How well do first-principles methods describe LiCuP3O9 (P212121)?

Volume: calculated: r2SCAN+U 11.01 Å³/atom; r²SCAN 11.01 Å³/atom | experiment: 10.97 Å³/atom (diffraction)